{"compound": "(100) Al₃In₂P₅ surface", "space_group": "Imm2", "system": "film thickness 8.0 Å", "method": "DFT-PBE", "EA [eV]": 4.2}
{"compound": "GaS", "space_group": "R-3m", "system": "sheet, 3 layers", "method": "vdW-DF", "EA [eV]": 3.5}
{"compound": "Mo₂WTa₂", "space_group": "Fmmm", "method": "DFT-PBE", "remark": "doubtful: it includes the strain energy of another functional's geometry", "heat of formation [eV per atom]": 0.0}
{"compound": "TiHfC", "space_group": "Cmmm", "system": "Ag substitutional on Ti (Ag_Ti), site fraction 1/8", "method": "DFT-PBEsol", "substitution energy E_sub [eV]": 2.8}
{"compound": "Al₂YInN₄", "space_group": "P3m1", "system": "neutral interstitial F atom (Fᵢ), 32 atoms per supercell", "method": "DFT-PBEsol", "theoretical largest eigenvalue gap in the neighborhood of the Fermi level [eV]": 1.532, "theoretical energy gap between occupied and unoccupied states [eV]": 0.000}
{"compound": "(010) Ta₂NbV₂C₅ surface", "space_group": "Immm", "system": "film thickness 8.8 Å", "method": "rev-vdW-DF2", "remark": "doubtful: it includes the strain energy of another functional's geometry", "surface energy σ [J m⁻²]": 1.8}
{"compound": "NiCoAs₂", "space_group": "Pmma", "method": "DFT (LDA)", "mean atomic volume [Å3/atom]": 13}
{"compound": "NbMo", "system": "(100) film, about 8 Å thick, with Ta for the outermost Mo", "method": "DFT-PBEsol", "theoretical VBM–CBM gap [eV]": 0.0}
{"compound": "Zn₂MnMg₃O₆", "space_group": "P3m1", "system": "neutral Mg on the Zn site (Mg_Zn) (site 2 of 2), 36 atoms per supercell", "method": "DFT-r2SCAN", "remark": "not the ground state", "DOS near E_F (about ±0.4 eV) [states/eV per atom]": 0.021, "spin polarization P close to the Fermi level [%]": 65.10, "total magnetic moment per cell [μ_B]": 14.99, "largest local spin magnetic moment μ_spin [μ_B]": 3.954}
{"compound": "AuBr", "space_group": "P42/ncm", "system": "sheet, 1 layer", "method": "PBE+D3", "theoretical smallest direct gap [eV]": 2.158}
{"compound": "(112̄0) Cd₂SSe surface", "space_group": "P3m1", "system": "film thickness 6.4 Å", "method": "DFT-PBE", "surface energy σ [J m⁻²]": 0.3}
{"compound": "InAlPAs", "space_group": "R3m", "system": "(11-20) surface, 10.2 Å film", "method": "DFT-r2SCAN", "EA [eV]": 4.3}
{"compound": "Sb₂S₃", "space_group": "R3̄m", "system": "neutral S vacancy defect (Vac_S) (3-fold site), 35 atoms per supercell", "method": "HSE06@PBE", "theoretical largest eigenvalue gap in the neighborhood of the Fermi level [eV]": 0.532, "theoretical energy gap between occupied and unoccupied states [eV]": 0.532, "observed": "undoped Sb2S3 (orthorhombic, Pnma): band gap 1.7 eV (300 K)"}
{"compound": "(111) L12 Ni₃Mn surface", "space_group": "Pm3̄m", "system": "film thickness 4.1 Å", "method": "DFT-PBE", "magnetic moment [Bohr magnetons per atom]": 1.4}
{"compound": "Nb₂LiNaO₆", "space_group": "R3m", "method": "DFT-PBEsol", "calculated density [g/cm^3]": 4.199, "average nearest-neighbor distance [Å]": 1.956, "lattice parameter along the a axis [Å]": 5.539, "cell parameter along the c axis [Å]": 13.92, "average distance d_avg from Na to the 3 nearest atoms [Å]": 2.499, "average distance d_avg from Li to the 3 nearest atoms [Å]": 2.035}
{"compound": "TiS₂", "space_group": "P3̄m1", "method": "DFT (LDA)", "remark": "doubtful: it includes the strain energy of another functional's geometry", "heat of formation [eV per atom]": -1.5, "observed": "formation enthalpy -426.9 kJ/mol, or -1.475 eV/atom (powder, combustion calorimetry)"}
{"compound": "Ni₂CoFe₂", "space_group": "Imm2", "method": "MACE-MPA-0 (machine-learned potential)", "remark": "doubtful: the cell and its end members may not have kept one structure", "excess enthalpy over a mechanical mixture of Immm Fe₂Ni₃ and Immm Fe₂Co₃ [meV per atom]": 23.48}
{"compound": "2H-SiC", "method": "GLLB-SC", "theoretical VBM–CBM gap [eV]": 3.8, "observed": "band gap 3.3 eV (2H)"}
{"compound": "MoCrSiGe", "space_group": "P21", "method": "DFT-PBE", "lattice parameter along the a axis [Å]": 4.828, "lattice parameter b [Å]": 4.842, "cell parameter along the c axis [Å]": 4.840, "calculated density [g/cm^3]": 7.299, "average nearest-neighbor distance [Å]": 2.438, "lattice parameter β (conventional cell) [deg]": 91.25}
{"compound": "(100) Si₂CGe surface", "space_group": "Pmn2₁", "system": "film thickness 6.8 Å", "method": "DFT-PBE", "ionization potential [eV]": 5.0}
{"compound": "Na2Ti2Sb2O", "space_group": "I4/mmm", "system": "neutral Na vacancy, 35-atom cell", "method": "rSCAN", "DOS near E_F (about ±0.4 eV) [states/eV per atom]": 0.459}
{"compound": "GaInPAs", "space_group": "P3m1", "system": "Si substitutional on Ga (Si_Ga) (next to 4 As), site fraction 1/9", "method": "PBE+D3(BJ)", "remark": "doubtful: it includes the strain energy of another functional's geometry", "substitution energy E_sub [eV]": 1.2}
{"compound": "(010) PdPtSi₂ surface", "space_group": "P2₁/m", "system": "film thickness 3.6 Å", "method": "DFT-PBEsol", "WF [eV]": 4.9}
{"compound": "Cs₃SbAsI₉", "space_group": "P3m1", "method": "PBE+D3(BJ)", "remark": "doubtful: it includes the strain energy of another functional's geometry", "heat of formation [eV per atom]": -1.2}
{"compound": "Ge₅SSe₂Te₂", "space_group": "Cm", "method": "DFT (LDA)", "theoretical VBM–CBM gap [eV]": 0.3}
{"compound": "VTi₂N₃", "space_group": "I4/mmm", "method": "vdW-DF", "mean atomic volume [Å3/atom]": 10}
{"compound": "(110) gamma AlTi surface", "system": "film thickness 12.0 Å", "method": "DFT-PBE", "surface energy σ [J m⁻²]": 1.6}
{"compound": "AlN", "system": "(10-10) film, about 8 Å thick, with B for the outermost Al", "method": "DFT-r2SCAN", "EA [eV]": 3.0}
{"compound": "(001) rock-salt HfN surface", "system": "film thickness 11.2 Å", "method": "DFT-PBE", "remark": "doubtful: it includes the strain energy of another functional's geometry", "surface energy σ [J m⁻²]": 1.4}
{"compound": "In₈PN₃As₄", "space_group": "R3m", "method": "PET-OMAD-S (machine-learned potential)", "mean atomic volume [Å3/atom]": 23}
{"compound": "Ni2CuZn", "space_group": "Fm-3m", "method": "DFT-PBE", "remark": "doubtful", "DOS near E_F (about ±0.2 eV) [states/eV per atom]": 0.300}
{"compound": "Ge₂SSe", "space_group": "Pmc2₁", "system": "freestanding sheet, 4 monolayers", "method": "rev-vdW-DF2", "remark": "doubtful", "EA [eV]": 3.7}